Relaxed structures from a DFT study of Ir on Si's site in HfSiO4 (I41/amd)

They can include metastable forms and reference structures, such as a clean host or a free molecule. Learned potentials proposed many of the starting structures, and made any amorphous part.

A periodic cell (Hf16IrO64Si15, charge -1), relaxed in r2SCAN:
96
Lattice="6.5812 -6.5812 5.9708 6.5812 6.5812 5.9708 -6.5812 -6.5812 5.9708" pbc="T T T"
O -1.209 -1.58 2.643
O 1.21 -1.579 2.643
Si 0 -1.612 3.73
Hf 3.281 1.641 3.792
O 3.281 -2.851 4.141
O 3.307 -0.426 4.159
O 0 -2.871 4.777
O 0 -0.475 4.89
Hf 0 -4.939 5.226
Si 3.294 -1.645 5.225
O -4.476 -4.936 5.575
O 4.472 -4.935 5.571
O -2.072 -4.938 5.672
O 2.07 -4.938 5.672
O 4.535 1.646 5.655
O 2.108 1.651 5.787
O 2.088 -1.658 6.31
O 4.513 -1.635 6.291
Si -3.327 -4.938 6.723
Si 3.326 -4.938 6.722
O 6.57 -3.683 6.744
Hf 0.001 -1.67 6.7
Hf 6.58 -1.641 6.651
Hf 6.58 4.967 6.668
O 6.569 -6.152 6.775
Si 3.356 1.646 6.777
O 0 -6.146 7.109
O 0 -3.73 7.111
O 6.582 0.436 7.143
O 6.582 2.874 7.149
O -3.348 -6.148 7.81
O 3.35 -6.148 7.808
O -3.355 -3.729 7.812
O 3.356 -3.729 7.811
O 3.369 0.418 7.835
O 3.372 2.872 7.839
Hf -3.304 -8.213 8.21
Hf 3.305 -8.214 8.209
Si 0.002 -4.939 8.202
Ir 6.593 -4.879 8.212
Hf 3.305 -1.66 8.21
Si 6.581 1.653 8.219
O -1.226 -8.144 8.58
O 1.227 -8.143 8.579
O -1.226 -1.722 8.588
O 1.227 -1.722 8.588
O 5.372 -1.7 8.607
O 7.791 -1.702 8.606
O -1.217 -4.936 9.274
O 1.222 -4.936 9.274
O 5.374 1.644 9.311
O 7.789 1.644 9.311
Si 0.001 -8.158 9.639
Si 0.001 -1.705 9.649
O 5.351 -4.999 9.658
O 7.819 -5 9.664
Si 6.582 -1.681 9.694
Hf 3.31 1.644 9.725
Hf 9.851 1.644 9.725
Hf 3.309 -4.941 9.758
O 3.3 -9.432 10.113
O 3.276 -7.008 10.129
O 3.286 -2.87 10.127
O 9.877 -2.87 10.127
O 3.298 -0.443 10.113
O 9.864 -0.443 10.112
O 0.002 -9.408 10.624
O 0.002 -0.458 10.645
O 6.581 -0.431 10.749
O 0 -6.979 10.763
O 0 -2.884 10.769
O 6.582 -2.84 10.834
Hf -0.003 -11.515 11.072
Si 3.288 -8.227 11.196
Hf 0.001 -4.927 11.195
Si 3.288 -1.651 11.195
Si 9.875 -1.651 11.195
Hf 6.582 -4.951 11.319
O 2.049 -4.935 11.624
O 4.475 -4.931 11.754
O 2.068 -8.218 12.262
O 4.493 -8.239 12.281
O 2.069 -1.654 12.264
O 11.094 -1.656 12.263
O 4.496 -1.641 12.276
O 8.667 -1.64 12.276
Si 3.228 -4.935 12.746
Hf 6.582 -1.629 12.662
O 6.581 -6.181 13.15
O 6.581 -3.693 13.146
O 3.212 -6.163 13.805
O 3.211 -3.71 13.808
Hf 3.277 -8.242 14.182
Si 6.582 -4.935 14.18
O 5.338 -4.938 15.213
O 7.825 -4.937 15.214

A periodic cell (Hf16IrO64Si15, charge -1, atomic moments summing to 1.8 μB), relaxed in r2SCAN:
96
Lattice="6.5812 -6.5812 5.9708 6.5812 6.5812 5.9708 -6.5812 -6.5812 5.9708" pbc="T T T"
O -1.188 -1.582 2.615
O 1.235 -1.618 2.679
Si -0.003 -1.622 3.73
Hf 3.281 1.619 3.786
O 3.354 -0.451 4.136
O 3.309 -2.88 4.17
O -0.009 -2.868 4.786
O -0.111 -0.463 4.867
Hf 0 -4.936 5.225
Si 3.291 -1.646 5.225
O 4.474 -5.047 5.583
O -4.474 -4.826 5.583
O -2.069 -4.927 5.663
O 2.068 -4.946 5.664
O 4.528 1.639 5.657
O 2.098 1.676 5.76
O 2.057 -1.628 6.278
O 4.486 -1.584 6.314
Si -3.315 -4.933 6.719
Si 3.315 -4.94 6.72
Hf -0.021 -1.66 6.699
Hf 6.556 -1.655 6.664
Hf 6.606 4.946 6.664
O 6.904 -6.209 6.804
O 6.256 -3.662 6.804
Si 3.339 1.656 6.768
O 0.003 -6.146 7.115
O -0.003 -3.726 7.116
O 6.573 0.429 7.141
O 6.591 2.863 7.142
O -3.317 -6.171 7.77
O 3.354 -6.126 7.834
O -3.354 -3.748 7.835
O 3.318 -3.702 7.771
O 3.331 0.437 7.838
O 3.365 2.884 7.827
Hf -3.287 -8.23 8.211
Hf 3.318 -8.201 8.209
Si 0 -4.936 8.204
Ir 6.583 -4.934 8.21
Hf 3.288 -1.643 8.209
Si 6.581 1.645 8.216
O -1.207 -8.186 8.581
O 1.24 -8.152 8.594
O -1.239 -1.719 8.594
O 1.208 -1.687 8.582
O 5.347 -1.673 8.65
O 7.77 -1.707 8.585
O -1.217 -4.945 9.279
O 1.218 -4.928 9.279
O 5.372 1.648 9.305
O 7.791 1.641 9.305
O 7.855 -5.265 9.616
O 5.309 -4.612 9.617
Si 0.012 -8.178 9.652
Si -0.011 -1.694 9.652
Si 6.585 -1.67 9.701
Hf 9.858 1.623 9.722
Hf 3.305 1.666 9.72
Hf 3.302 -4.911 9.755
O 3.321 -9.41 10.094
O 3.304 -6.99 10.137
O 9.859 -2.883 10.136
O 3.228 -2.841 10.107
O 9.843 -0.462 10.095
O 3.273 -0.412 10.141
O 0.031 -9.42 10.659
O -0.029 -0.453 10.66
O -0.006 -6.99 10.764
O 0.007 -2.883 10.764
O 6.694 -2.83 10.836
O 6.59 -0.424 10.758
Hf -0.001 -11.517 11.114
Si 3.283 -8.219 11.196
Hf -0.001 -4.936 11.195
Si 9.881 -1.654 11.195
Si 3.292 -1.645 11.196
Hf 6.582 -4.937 11.277
O 2.054 -4.93 11.627
O 4.484 -4.967 11.732
O 4.525 -1.665 12.25
O 4.474 -8.258 12.297
O 2.054 -8.24 12.254
O 2.096 -1.707 12.285
O 8.689 -1.615 12.297
O 11.11 -1.634 12.254
Si 3.242 -4.948 12.739
Hf 6.603 -1.632 12.67
O 6.578 -6.17 13.132
O 6.587 -3.702 13.132
O 3.216 -6.176 13.797
O 3.248 -3.729 13.81
Hf 3.265 -8.254 14.182
Si 6.582 -4.936 14.181
O 5.347 -4.941 15.229
O 7.816 -4.932 15.23

A periodic cell (Hf16IrO64Si15, charge +1), relaxed in r2SCAN with forces of up to 0.37 eV/Å left:
96
Lattice="6.5812 -6.5812 5.9708 6.5812 6.5812 5.9708 -6.5812 -6.5812 5.9708" pbc="T T T"
O -1.205 -1.598 2.641
O 1.206 -1.596 2.642
Si 0 -1.629 3.736
Hf 3.376 1.643 3.764
O 3.287 -2.855 4.143
O 3.307 -0.421 4.153
O 0.001 -2.862 4.796
O -0.001 -0.43 4.839
Hf -0.001 -4.936 5.223
Si 3.294 -1.643 5.225
O -4.51 -4.937 5.617
O 4.508 -4.936 5.614
O -2.075 -4.936 5.653
O 2.076 -4.937 5.651
O 2.094 1.646 5.699
O 4.531 1.646 5.652
O 2.082 -1.651 6.308
O 4.516 -1.633 6.298
Si -3.307 -4.937 6.715
Si 3.307 -4.937 6.714
Hf 0 -1.662 6.705
Hf 6.583 -1.557 6.683
Si 3.321 1.645 6.747
Hf 6.583 4.856 6.687
O 6.577 -6.205 6.887
O 6.581 -3.658 6.887
O 0.001 -6.15 7.115
O 0.001 -3.724 7.115
O 6.581 0.445 7.141
O 6.582 2.851 7.144
O -3.333 -6.144 7.808
O 3.335 -6.143 7.808
O -3.339 -3.732 7.81
O 3.339 -3.733 7.81
O 3.327 0.424 7.816
O 3.327 2.865 7.816
Hf -3.294 -8.224 8.21
Hf 3.294 -8.224 8.213
Si 0.001 -4.936 8.187
Ir 6.584 -4.929 8.211
Hf 3.294 -1.649 8.211
Si 6.582 1.647 8.232
O -1.22 -8.191 8.604
O 1.22 -8.191 8.603
O -1.22 -1.682 8.605
O 1.22 -1.681 8.604
O 5.376 -1.69 8.611
O 7.787 -1.69 8.611
O -1.201 -4.935 9.279
O 1.203 -4.936 9.278
O 5.368 1.644 9.304
O 7.795 1.644 9.305
O 7.857 -4.953 9.533
O 5.308 -4.948 9.532
Si 0 -8.196 9.672
Hf 3.207 -4.937 9.738
Si 0 -1.675 9.673
Si 6.581 -1.662 9.705
Hf 3.307 1.645 9.716
Hf 9.855 1.646 9.711
O 3.295 -9.437 10.114
O 3.277 -7.002 10.123
O 3.279 -2.871 10.122
O 9.884 -2.87 10.121
O 3.295 -0.436 10.114
O 9.869 -0.437 10.114
O -0.001 -9.424 10.72
O 0 -0.448 10.722
O -0.001 -6.986 10.767
O 0 -2.883 10.768
O 6.583 -2.869 10.799
O 6.582 -0.433 10.77
Hf 0.001 -11.517 11.06
Si 3.288 -8.224 11.195
Hf 0.003 -4.934 11.197
Si 3.288 -1.65 11.195
Si 9.875 -1.65 11.196
Hf 6.581 -4.94 11.331
O 2.052 -4.936 11.624
O 4.489 -4.936 11.67
O 2.065 -8.214 12.267
O 4.501 -8.233 12.278
O 2.067 -1.658 12.269
O 11.096 -1.659 12.269
O 4.501 -1.644 12.276
O 8.663 -1.643 12.277
Si 3.261 -4.937 12.719
Hf 6.581 -1.631 12.677
O 6.582 -6.163 13.126
O 6.582 -3.71 13.125
O 3.255 -6.158 13.786
O 3.255 -3.716 13.786
Hf 3.287 -8.23 14.178
Si 6.582 -4.936 14.181
O 5.355 -4.936 15.237
O 7.808 -4.936 15.237

A periodic cell (Hf16IrO64Si15, charge +1, atomic moments summing to 1.8 μB), relaxed in r2SCAN with forces of up to 0.40 eV/Å left:
96
Lattice="6.5812 -6.5812 5.9708 6.5812 6.5812 5.9708 -6.5812 -6.5812 5.9708" pbc="T T T"
O -1.203 -1.587 2.637
O 1.204 -1.586 2.638
Si 0 -1.622 3.735
Hf 3.368 1.644 3.769
O 3.287 -2.852 4.141
O 3.299 -0.418 4.156
O 0.001 -2.86 4.792
O 0 -0.431 4.847
Hf 0 -4.936 5.224
Si 3.294 -1.643 5.225
O -4.507 -4.936 5.606
O 4.507 -4.937 5.604
O -2.077 -4.936 5.658
O 2.077 -4.937 5.657
O 2.098 1.646 5.718
O 4.533 1.646 5.651
O 2.084 -1.651 6.309
O 4.519 -1.639 6.295
Si -3.314 -4.937 6.715
Si 3.314 -4.937 6.714
Hf 0 -1.665 6.703
Hf 6.583 -1.566 6.679
Hf 6.583 4.859 6.68
O 6.581 -6.174 6.849
O 6.58 -3.694 6.848
Si 3.33 1.645 6.754
O 0.001 -6.148 7.112
O 0.001 -3.725 7.112
O 6.581 0.44 7.144
O 6.581 2.852 7.145
O -3.348 -6.141 7.812
O 3.349 -6.14 7.812
O -3.35 -3.733 7.813
O 3.35 -3.734 7.813
O 3.341 0.423 7.82
O 3.342 2.866 7.82
Hf -3.295 -8.223 8.21
Hf 3.295 -8.223 8.212
Si 0 -4.937 8.187
Ir 6.583 -4.934 8.21
Hf 3.295 -1.65 8.211
Si 6.582 1.645 8.233
O -1.222 -8.176 8.6
O 1.222 -8.176 8.6
O -1.222 -1.696 8.601
O 1.222 -1.696 8.601
O 5.378 -1.703 8.608
O 7.786 -1.704 8.608
O -1.205 -4.936 9.276
O 1.206 -4.936 9.275
O 5.369 1.644 9.307
O 7.793 1.644 9.308
O 5.342 -4.941 9.571
O 7.822 -4.944 9.572
Si 0 -8.187 9.665
Hf 3.213 -4.937 9.743
Si 0 -1.685 9.666
Si 6.581 -1.669 9.705
Hf 3.31 1.645 9.719
Hf 9.852 1.645 9.715
O 3.295 -9.434 10.112
O 3.284 -6.999 10.126
O 3.284 -2.873 10.125
O 9.879 -2.873 10.125
O 3.296 -0.439 10.111
O 9.868 -0.439 10.112
O 0 -9.42 10.701
O 0 -0.452 10.703
O -0.001 -6.985 10.768
O -0.001 -2.887 10.769
O 6.582 -2.864 10.813
O 6.582 -0.433 10.764
Hf 0.001 -11.517 11.038
Si 3.288 -8.224 11.195
Hf 0.002 -4.936 11.197
Si 3.288 -1.649 11.195
Si 9.875 -1.649 11.196
Hf 6.581 -4.938 11.354
O 2.049 -4.936 11.623
O 4.485 -4.935 11.689
O 2.062 -8.22 12.264
O 4.498 -8.232 12.279
O 2.064 -1.653 12.265
O 11.1 -1.653 12.266
O 4.498 -1.642 12.279
O 8.666 -1.642 12.28
Si 3.252 -4.936 12.725
Hf 6.581 -1.627 12.674
O 6.582 -6.169 13.136
O 6.582 -3.704 13.135
O 3.241 -6.159 13.79
O 3.241 -3.714 13.79
Hf 3.286 -8.231 14.178
Si 6.582 -4.936 14.181
O 5.349 -4.936 15.227
O 7.814 -4.936 15.226

A periodic cell (Hf16IrO64Si15, charge +3), relaxed in r2SCAN with forces of up to 0.34 eV/Å left:
96
Lattice="6.5812 -6.5812 5.9708 6.5812 6.5812 5.9708 -6.5812 -6.5812 5.9708" pbc="T T T"
O -1.205 -1.553 2.655
O 1.207 -1.558 2.658
O 1.459 1.247 3.251
Si 0 -1.639 3.749
Hf 3.471 1.656 3.764
O 3.267 -2.85 4.147
O 3.314 -0.408 4.162
O -0.002 -2.877 4.792
O -0.001 -0.432 4.86
Hf -0.001 -4.938 5.2
Si 3.283 -1.638 5.231
O -2.062 -4.925 5.635
O 2.062 -4.923 5.632
O 2.067 1.656 5.647
O -4.518 -4.931 5.663
O 4.517 -4.942 5.663
O 4.52 1.672 5.66
O 2.064 -1.641 6.313
O 4.507 -1.63 6.297
Si -3.273 -4.938 6.72
Si 3.272 -4.939 6.719
Hf 6.583 -1.48 6.684
Si 3.291 1.657 6.734
Hf 6.583 4.918 6.715
Hf -0.001 -1.676 6.76
O 6.564 -3.638 7.022
O 0.002 -6.118 7.122
O 6.594 -6.043 7.054
O 0.001 -3.71 7.105
O 6.584 0.507 7.112
O 6.581 2.91 7.183
O -3.183 -6.167 7.782
O 3.171 -6.166 7.783
O -3.323 -3.738 7.825
O 3.325 -3.738 7.823
O 3.272 0.44 7.805
O 3.316 2.869 7.811
Hf -3.284 -8.23 8.22
Hf 3.284 -8.229 8.222
Si 0.002 -4.898 8.188
Hf 3.281 -1.63 8.207
Si 6.582 1.674 8.235
Ir 6.589 -4.782 8.436
O -1.216 -1.659 8.641
O 1.215 -1.659 8.64
O 5.359 -1.601 8.557
O 7.801 -1.615 8.557
O -1.212 -8.186 8.657
O 1.212 -8.188 8.657
O 5.121 -5.339 9.194
O -1.173 -4.891 9.3
O 1.176 -4.886 9.301
O 5.375 1.606 9.315
O 7.788 1.607 9.316
Si 6.579 -1.771 9.601
Si 0 -8.176 9.739
Hf 3.115 -4.923 9.737
Si 0 -1.623 9.72
Hf 3.303 1.65 9.719
Hf 9.86 1.648 9.714
O 3.319 -9.43 10.116
O 3.269 -6.988 10.132
O 6.572 -3.384 10.089
O 3.316 -2.866 10.123
O 9.85 -2.868 10.125
O 3.304 -0.426 10.129
O 9.854 -0.429 10.127
O 0 -9.386 10.809
O 0 -6.935 10.783
O -0.001 -2.83 10.816
O 6.583 -0.746 10.845
O -0.001 -0.396 10.789
Hf 0.001 -11.475 11.11
Si 3.299 -8.218 11.202
Hf 0.005 -4.875 11.234
Si 3.313 -1.645 11.208
Si 9.85 -1.646 11.209
Hf 6.584 -5.066 11.432
O 2.066 -4.908 11.63
O 4.519 -4.928 11.614
O 2.074 -8.212 12.267
O 4.517 -8.221 12.285
O 4.54 -1.713 12.285
O 8.623 -1.717 12.286
O 2.087 -1.62 12.289
O 11.076 -1.616 12.289
Si 3.295 -4.924 12.703
Hf 6.581 -1.558 12.82
O 6.582 -3.692 13.06
O 6.582 -6.143 13.197
O 3.31 -6.143 13.775
O 3.271 -3.712 13.78
Hf 3.299 -8.212 14.175
Si 6.582 -4.869 14.213
O 5.358 -4.855 15.264
O 7.806 -4.854 15.263

A periodic cell (Hf16IrO64Si15, charge -3), relaxed in r2SCAN with forces of up to 0.14 eV/Å left:
96
Lattice="6.5812 -6.5812 5.9708 6.5812 6.5812 5.9708 -6.5812 -6.5812 5.9708" pbc="T T T"
O -1.203 -1.582 2.637
O 1.226 -1.601 2.643
Hf 3.437 1.644 3.549
Si 0.006 -1.609 3.72
O 3.277 -2.85 4.146
O 3.342 -0.429 4.105
O -0.016 -2.859 4.776
O 0.004 -0.455 4.858
Hf -0.112 -4.937 5.236
Si 3.298 -1.619 5.204
O -4.523 -4.933 5.451
O -2.181 -4.935 5.634
O 2.033 -4.937 5.65
O 4.447 -4.938 5.582
O 4.368 1.646 5.591
O 2.082 -1.603 6.283
O 4.511 -1.633 6.279
O 1.773 1.684 6.259
Si 3.281 -4.935 6.705
Hf 6.577 -1.715 6.673
Hf -0.008 -1.636 6.695
Hf 6.579 5.008 6.674
Si -3.572 -4.934 6.798
Si 3.247 1.654 6.785
O 6.597 -6.159 6.873
O 6.587 -3.705 6.873
O 0.013 -6.15 7.109
O 0.01 -3.721 7.109
O 6.534 0.426 7.136
O 6.534 2.87 7.139
O -3.016 -6.215 7.72
O -3.012 -3.656 7.721
O 3.328 -6.165 7.76
O 3.325 -3.703 7.757
O 3.424 0.413 7.838
O 3.448 2.883 7.848
Hf -3.271 -8.215 8.197
Hf 3.313 -8.225 8.203
Si 0.097 -4.936 8.194
Ir 7.459 -4.931 8.18
Hf 3.311 -1.643 8.201
Si 6.561 1.646 8.208
O -1.212 -8.164 8.594
O 1.227 -8.2 8.583
O -1.215 -1.703 8.598
O 1.226 -1.674 8.582
O 5.374 -1.701 8.611
O 7.804 -1.685 8.608
O -1.081 -4.938 9.314
O 1.308 -4.934 9.25
O 5.375 1.64 9.322
O 7.78 1.646 9.282
O 5.387 -4.932 9.474
Si 0.008 -8.181 9.655
Hf 3.471 -4.935 9.697
Si 0.008 -1.688 9.657
Si 6.587 -1.681 9.689
Hf 3.301 1.647 9.721
Hf 9.835 1.644 9.725
O 8.094 -4.984 9.951
O 3.3 -9.414 10.102
O 3.274 -7.003 10.105
O 3.275 -2.866 10.105
O 9.902 -2.87 10.08
O 3.295 -0.455 10.1
O 9.856 -0.445 10.115
O -0.025 -9.416 10.672
O -0.017 -0.453 10.674
O 6.568 -0.434 10.749
O 0.021 -6.993 10.763
O 0.018 -2.877 10.763
O 6.601 -2.84 10.822
Hf -0.042 -11.514 11.146
Si 3.294 -8.21 11.183
Hf -0.01 -4.935 11.211
Si 3.294 -1.658 11.181
Si 9.876 -1.675 11.176
Hf 6.498 -4.936 11.261
O 1.989 -4.933 11.666
O 4.415 -4.943 11.687
O 4.51 -8.172 12.25
O 4.513 -1.696 12.244
O 11.095 -1.657 12.244
O 2.083 -8.24 12.263
O 8.666 -1.683 12.261
O 2.084 -1.632 12.264
Si 3.198 -4.936 12.729
Hf 6.575 -1.655 12.665
O 6.379 -6.198 13.156
O 6.355 -3.669 13.157
O 3.225 -6.159 13.797
O 3.23 -3.714 13.796
Hf 3.306 -8.238 14.169
Si 6.53 -4.932 14.158
O 7.792 -4.926 15.161
O 5.32 -4.941 15.26

A periodic cell (Hf16IrO64Si15, atomic moments summing to 0.9 μB), relaxed in r2SCAN:
96
Lattice="6.5812 -6.5812 5.9708 6.5812 6.5812 5.9708 -6.5812 -6.5812 5.9708" pbc="T T T"
O -1.207 -1.586 2.642
O 1.208 -1.586 2.641
Si 0 -1.622 3.733
Hf 3.324 1.644 3.778
O 3.283 -2.852 4.141
O 3.304 -0.422 4.156
O 0 -2.867 4.786
O 0 -0.453 4.864
Hf 0.001 -4.937 5.225
Si 3.294 -1.643 5.225
O -4.488 -4.936 5.591
O 4.487 -4.935 5.59
O -2.072 -4.936 5.662
O 2.071 -4.936 5.663
O 2.1 1.647 5.744
O 4.531 1.645 5.652
O 2.085 -1.655 6.308
O 4.515 -1.634 6.293
Si -3.315 -4.937 6.718
Si 3.315 -4.937 6.718
Hf 0.001 -1.665 6.702
Hf 6.581 -1.609 6.671
Hf 6.581 4.909 6.674
O 6.578 -6.175 6.819
O 6.579 -3.686 6.815
Si 3.338 1.645 6.763
O 0 -6.148 7.113
O 0 -3.726 7.113
O 6.582 0.435 7.143
O 6.582 2.861 7.146
O -3.346 -6.145 7.808
O 3.347 -6.145 7.808
O -3.35 -3.73 7.81
O 3.35 -3.73 7.809
O 3.349 0.42 7.826
O 3.351 2.868 7.827
Hf -3.299 -8.218 8.211
Hf 3.3 -8.218 8.209
Si 0.001 -4.937 8.195
Ir 6.584 -4.924 8.21
Hf 3.3 -1.655 8.21
Si 6.581 1.647 8.225
O -1.223 -8.167 8.593
O 1.224 -8.166 8.593
O -1.223 -1.704 8.595
O 1.224 -1.704 8.595
O 5.374 -1.7 8.611
O 7.789 -1.701 8.61
O -1.212 -4.936 9.276
O 1.214 -4.936 9.276
O 5.371 1.644 9.307
O 7.792 1.644 9.307
O 5.338 -4.954 9.603
O 7.827 -4.954 9.604
Si 0 -8.179 9.657
Hf 3.26 -4.937 9.746
Si 0 -1.691 9.659
Si 6.582 -1.67 9.702
Hf 3.308 1.645 9.719
Hf 9.854 1.644 9.721
O 3.298 -9.433 10.112
O 3.278 -7.004 10.127
O 3.281 -2.869 10.125
O 9.882 -2.87 10.126
O 3.298 -0.44 10.113
O 9.865 -0.44 10.113
O 0.001 -9.417 10.674
O 0.001 -0.454 10.679
O 0 -6.986 10.768
O 0 -2.885 10.769
O 6.582 -2.847 10.824
O 6.582 -0.429 10.759
Hf -0.001 -11.516 11.068
Si 3.288 -8.225 11.196
Hf 0 -4.934 11.195
Si 3.288 -1.649 11.196
Si 9.875 -1.649 11.195
Hf 6.582 -4.94 11.323
O 2.051 -4.936 11.622
O 4.482 -4.934 11.714
O 2.067 -8.216 12.265
O 4.496 -8.236 12.28
O 2.068 -1.658 12.266
O 11.096 -1.658 12.265
O 4.498 -1.641 12.278
O 8.666 -1.64 12.278
Si 3.244 -4.936 12.733
Hf 6.582 -1.629 12.67
O 6.582 -6.171 13.137
O 6.582 -3.701 13.136
O 3.232 -6.16 13.796
O 3.231 -3.713 13.798
Hf 3.282 -8.237 14.182
Si 6.582 -4.936 14.181
O 5.346 -4.936 15.224
O 7.817 -4.936 15.225

A periodic cell (Hf16IrO64Si15, charge +2, atomic moments summing to 0.9 μB), relaxed in r2SCAN with forces of up to 0.35 eV/Å left:
96
Lattice="6.5812 -6.5812 5.9708 6.5812 6.5812 5.9708 -6.5812 -6.5812 5.9708" pbc="T T T"
O -1.208 -1.586 2.659
O 1.209 -1.587 2.66
O 1.408 1.246 3.337
Si 0 -1.653 3.746
Hf 3.432 1.647 3.762
O 3.269 -2.854 4.146
O 3.319 -0.416 4.163
O 0 -2.888 4.799
O -0.001 -0.463 4.874
Hf 0 -4.945 5.204
Si 3.286 -1.643 5.23
O -4.505 -4.935 5.644
O -2.06 -4.926 5.642
O 2.062 -4.925 5.639
O 4.506 -4.939 5.644
O 2.071 1.651 5.666
O 4.517 1.67 5.658
O 2.071 -1.65 6.317
O 4.509 -1.631 6.295
Si -3.28 -4.945 6.72
Si 3.28 -4.946 6.719
Hf 6.583 -1.485 6.673
Si 3.295 1.655 6.742
Hf 6.583 4.954 6.73
Hf 0 -1.675 6.753
O 6.586 -6.035 7.047
O 6.579 -3.612 6.98
O 0.001 -6.122 7.131
O 0.001 -3.713 7.112
O 6.582 0.512 7.111
O 6.581 2.916 7.174
O -3.189 -6.168 7.785
O 3.183 -6.167 7.785
O -3.346 -3.74 7.822
O 3.344 -3.741 7.822
O 3.286 0.435 7.81
O 3.318 2.869 7.816
Hf -3.295 -8.225 8.221
Hf 3.295 -8.224 8.224
Si 0 -4.901 8.199
Hf 3.286 -1.634 8.208
Si 6.582 1.684 8.231
Ir 6.581 -4.725 8.424
O -1.213 -8.186 8.645
O 1.213 -8.187 8.645
O -1.216 -1.657 8.639
O 1.216 -1.657 8.638
O 5.362 -1.589 8.558
O 7.8 -1.593 8.559
O 5.167 -5.34 9.291
O -1.186 -4.888 9.3
O 1.185 -4.886 9.3
O 5.376 1.612 9.314
O 7.788 1.613 9.314
Si 6.58 -1.747 9.607
Si 0 -8.173 9.725
Hf 3.148 -4.933 9.736
Si 0 -1.622 9.716
Hf 3.299 1.648 9.719
Hf 9.864 1.648 9.713
O 3.315 -9.435 10.117
O 3.263 -6.997 10.133
O 6.576 -3.331 10.125
O 3.312 -2.868 10.121
O 9.853 -2.868 10.122
O 3.307 -0.431 10.127
O 9.855 -0.432 10.127
O -0.001 -9.386 10.783
O 0 -6.935 10.774
O -0.001 -2.824 10.815
O 6.582 -0.704 10.842
O 0 -0.396 10.783
Hf 0.002 -11.478 11.128
Si 3.296 -8.224 11.201
Hf 0.003 -4.867 11.229
Si 3.312 -1.649 11.207
Si 9.851 -1.649 11.207
Hf 6.584 -5.067 11.377
O 2.067 -4.91 11.63
O 4.514 -4.931 11.633
O 2.073 -8.212 12.265
O 4.511 -8.231 12.288
O 4.542 -1.716 12.276
O 8.621 -1.718 12.277
O 2.088 -1.621 12.287
O 11.075 -1.619 12.288
Si 3.291 -4.926 12.711
Hf 6.581 -1.568 12.809
O 6.582 -3.697 13.045
O 6.583 -6.146 13.174
O 3.299 -6.147 13.779
O 3.27 -3.712 13.785
Hf 3.294 -8.215 14.176
Si 6.582 -4.876 14.195
O 5.361 -4.866 15.254
O 7.804 -4.865 15.252

A periodic cell (Hf16IrO64Si15, charge +2, atomic moments summing to 2.8 μB), relaxed in r2SCAN with forces of up to 0.33 eV/Å left:
96
Lattice="6.5812 -6.5812 5.9708 6.5812 6.5812 5.9708 -6.5812 -6.5812 5.9708" pbc="T T T"
O -1.204 -1.591 2.663
O 1.205 -1.591 2.664
O 1.267 1.149 3.503
Si 0 -1.678 3.756
Hf 3.381 1.633 3.76
O 3.27 -2.861 4.144
O 3.315 -0.426 4.164
O 0 -2.929 4.79
O 0 -0.54 4.932
Hf 0 -4.96 5.218
Si 3.286 -1.653 5.231
O -4.526 -4.927 5.634
O 4.527 -4.929 5.633
O 4.515 1.671 5.646
O -2.076 -4.937 5.66
O 2.077 -4.937 5.659
O 2.075 1.668 5.67
O 2.081 -1.677 6.329
O 4.514 -1.627 6.286
Hf 6.583 -1.447 6.648
Si -3.311 -4.944 6.722
Si 3.312 -4.944 6.721
Si 3.302 1.66 6.737
Hf 6.583 4.945 6.733
Hf 0 -1.691 6.761
O 6.58 -3.538 6.979
O 0.001 -6.13 7.135
O 6.582 -6.012 7.06
O 0.001 -3.725 7.113
O 6.581 0.535 7.097
O 6.581 2.925 7.179
O -3.268 -6.158 7.803
O 3.268 -6.157 7.804
O -3.405 -3.745 7.833
O 3.406 -3.747 7.833
O 3.283 0.438 7.806
O 3.331 2.87 7.816
Hf -3.302 -8.227 8.222
Hf 3.302 -8.227 8.224
Si 0 -4.909 8.208
Hf 3.291 -1.632 8.207
Si 6.582 1.689 8.236
Ir 6.582 -4.687 8.375
O 5.36 -1.532 8.543
O 7.802 -1.533 8.544
O -1.217 -8.174 8.632
O 1.217 -8.175 8.632
O -1.217 -1.656 8.644
O 1.217 -1.656 8.644
O -1.203 -4.891 9.291
O 1.204 -4.89 9.291
O 5.374 1.602 9.317
O 7.788 1.602 9.318
O 5.315 -5.432 9.473
Si 6.581 -1.708 9.585
Si 0 -8.159 9.706
Hf 3.2 -4.947 9.735
Si 0 -1.61 9.72
Hf 3.301 1.645 9.714
Hf 9.861 1.645 9.71
O 3.313 -9.442 10.115
O 3.268 -7.007 10.135
O 6.581 -3.3 10.056
O 3.328 -2.868 10.117
O 9.836 -2.868 10.117
O 3.296 -0.43 10.127
O 9.867 -0.43 10.127
O 0 -9.378 10.75
O 0 -6.923 10.759
O -0.001 -2.814 10.818
O 6.582 -0.694 10.843
O 0 -0.383 10.786
Hf 0.001 -11.455 11.09
Si 3.296 -8.234 11.201
Hf 0.002 -4.857 11.214
Si 3.308 -1.65 11.203
Si 9.856 -1.65 11.204
Hf 6.581 -5.113 11.33
O 2.067 -4.91 11.618
O 4.507 -4.914 11.642
O 4.502 -8.259 12.299
O 2.067 -8.209 12.255
O 4.533 -1.701 12.279
O 8.631 -1.702 12.28
O 2.081 -1.625 12.282
O 11.082 -1.624 12.283
Si 3.28 -4.922 12.709
Hf 6.581 -1.575 12.798
O 6.582 -3.695 13.019
O 6.582 -6.15 13.164
O 3.298 -6.144 13.776
O 3.252 -3.71 13.787
Hf 3.29 -8.212 14.175
Si 6.581 -4.872 14.168
O 5.361 -4.859 15.235
O 7.802 -4.859 15.234
